DFT results

* CuSn4 (Ccce): PBE lowest zone-centre optic mode frequency (negative when imaginary) 31.91 cm^-1
* HfSnZr2S8 (P2/m): HSE06 theoretical band gap 0.84 eV
* Zn2STe (P3m1), (11-20) surface, 8.1 Å film: PBE+D3 (remark: doubtful: it includes the strain energy of another functional's geometry) surface energy σ 0.33 J/m^2
* TiSn3S6Se2 (Cm), chlorine replacing selenium (ClSe) (next to 2 Sn and 1 Ti), on 1 of 4 sublattice sites: PBEsol theoretical maximum gap around the Fermi energy 0.360 eV, theoretical energy gap between occupied and unoccupied states 0.000 eV
* Au3Cu (111) (Pm-3m), 4.6 Å slab: PBEsol average nearest-neighbor distance 2.694 angstrom, slab thickness between the outermost nuclei 2.432 angstrom, shortest interatomic distance d_min 2.694 angstrom
* fcc cobalt (001), 8.7 Å slab: rev-vdW-DF2 work function Φ 4.97 eV; vs experimental value: Co (fcc, Fm-3m): work function = 5 eV
* MnP (Pnma), (100) surface, 5.1 Å film: PBEsol work function Φ 4.94 eV
* FeNiB2 (Pmn21), manganese replacing iron (MnFe), 25% Mn doping: PBE D(E) averaged from about 0.4 eV below to about 0.4 eV above EF 0.515 states/eV per atom, spin polarisation near the Fermi level -25.86 %, total magnetic moment per cell 2.967 Bohr magnetons, max. atomic spin moment ms 1.131 Bohr magnetons
* alpha-silicon nitride (P31c): PW91 (remark: doubtful: it includes the strain energy of another functional's geometry) E_f -1.25 eV atom⁻¹; vs experimental value: formation enthalpy = -850.9 kJ/mol (α)
* NbMoN2 (P-6m2), W substituting for Mo, 1 in 9: r2SCAN+SOC D(E) averaged from about 0.4 eV below to about 0.4 eV above EF 0.407 states/eV per atom
* cadmium(II) chloride (R-3m), nanosheet, 3L: PBE0@PBE theoretical minimum direct band gap 5.725 eV; vs experimental value: bulk CdCl2 (R-3m): band gap = 6.4 eV (single crystal, near-normal-incidence reflectance)
* Sc2S2Se (I-4m2), (100) surface, 5.7 Å film: r2SCAN VBM depth below vacuum 5.45 eV
* Y3AlIn2N6 (P3m1): PBE theoretical band gap 1.09 eV
* TaW3Si8 (Fmmm), arsenic replacing silicon (AsSi) (next to 5 Si and 5 W), on 1 of 16 sublattice sites: PBEsol D(E) averaged from about 0.4 eV below to about 0.4 eV above EF 0.218 states/eV per atom
* ordered Si0.75Ge0.25 (P-4m2): PBEsol bulk modulus B 88 GPa
* ordered BaZr0.5Ti0.5O3 (Amm2): PBEsol unit-cell parameter a 8.087 angstrom, b 5.850 angstrom, c-axis lattice parameter 5.886 angstrom